| Compound | Symmetry | Case | Theory | Remark | Result | measured |
|---|---|---|---|---|---|---|
| AgCuIn₂Sn₂S₈ | #44 | - | r²SCAN+rVV10 | - | density 4.95 g/cm³; ΔE vs. competing phases 9 meV/atom; atomisation energy per atom 3.74 eV atom⁻¹ | - |
| Sr₆Ca₂Co₅Fe₃O₂₄ | #3 | - | r²SCAN | - | maximum on-site magnetic moment 2.92 μ_B; magnetization 0.66 T; unsigned degree of spin polarisation at E_F 17 %; lowest energy among non-FM spin configurations, referenced to FM 10 meV per magnetic atom | - |
| Fe9Ti7O24 | P1 | - | r²SCAN+U | - | enthalpy of formation -2.5 eV atom⁻¹ | - |
| Pb5Bi4 | P21/m | (001) surface | r²SCAN+rVV10 | perhaps lowered by a distortion | specific surface energy 0.4 J/m^2 | - |
| In₂AsSe | #123 | - | r²SCAN+rVV10 | - | ΔE for the lowest-energy site swap of two unlike atoms 1.96 eV | - |
| 15R-ZnS | R3m | - | the study of doping limits (r²SCAN+rVV10, against HSE06's band edges) | - | E_CBM − E_pin for n-type doping 0.27 eV; Fermi-level limit for hole doping, measured upward from the top of the valence band -0.42 eV | - |
| Sn3GeO5 | P21 | Li on Sn's site | r²SCAN, against HSE06's band edges | - | acceptor ionisation energy (E_A − E_V) 0.16 eV; deepest defect transition level, from the nearer of the VBM and CBM 0.16 eV | - |
| CaRhAu(121) surface | #74 | - | r²SCAN | - | specific surface energy 1.2 J/m^2 | - |
| Cu7Ge3 | C2/m | (510) surface | r²SCAN | - | work function 4.7 eV | - |
| Ba2YInTe5 | Cmc21 | - | r²SCAN+rVV10 | - | density 5.66 g/cm³; ΔE vs. competing phases -9 meV/atom; atomisation energy per atom 4.22 eV atom⁻¹ | - |
| RbLaFe₄As₄ | #123 | - | r²SCAN | - | maximum on-site magnetic moment 2.83 μ_B; magnetization 0.00 T; unsigned degree of spin polarisation at E_F 0.00 %; lowest energy among non-FM spin configurations, referenced to FM -175 meV per magnetic atom | - |
| BaErAgS3 | C2/m | - | r²SCAN | - | density 5.76 g/cm³; ΔE vs. competing phases 11 meV/atom | - |
| PZT 25/75 | #107 | - | r²SCAN | - | calculated band gap 2.4 eV | - |
| Sc₃Rh₅B₂ | #127 | - | r²SCAN+rVV10 | - | mean atomic volume 14 Å³/atom | volume = 13.68 Å³/atom (diffraction) |
| TlSr₈Cu₁₅O₁₆ | #12 | - | HSEsol | - | mean atomic volume 15 Å³/atom | - |
| La₂HgSb₄(111) surface | #115 | - | r²SCAN+rVV10 | - | specific surface energy 0.8 J/m^2 | - |
| CaMg2N2 | P-3m1 | - | QSGW | - | minimum vertical gap E_g,dir in qsGW 4.47 eV | band gap = 3.2 eV (trigonal P-3m1, powder, 300 K, diffuse reflectance) |
| Sr₂InGe₃ | #62 | - | r²SCAN | - | average formation energy E_f for a vacancy set 1.13 eV | - |
| HfSnO₄ | #13 | - | the study of doping limits (r²SCAN, against HSE06's band edges) | - | E_CBM − E_pin for n-type doping 0.35 eV | - |
| MgTa2N4 | Cmcm | interstitial Si | a hydrogen-like model (on r²SCAN's band mass) | a hydrogen-like estimate | defect donor level below the conduction band edge 0.00 eV; deepest defect transition level, from the nearer of the VBM and CBM 0.02 eV | - |
| TiZnAl2 | P4/mmm | - | r²SCAN+rVV10 | - | net spin moment 0.0 μB per atom | - |
| Ag13Zn2 | P-1 | - | r²SCAN+rVV10 | - | bulk modulus B 108 GPa | - |
| Fe₂Pd₆Cu | #69 | - | r²SCAN | - | enthalpy of formation -0.2 eV atom⁻¹ | - |
| AuHf₂₃N₁₂ | #25 | - | r²SCAN | - | density 13.36 g/cm³; ΔE vs. competing phases 145 meV/atom; atomisation energy per atom 7.01 eV atom⁻¹; density of states at the Fermi energy 0.32 per eV per atom | - |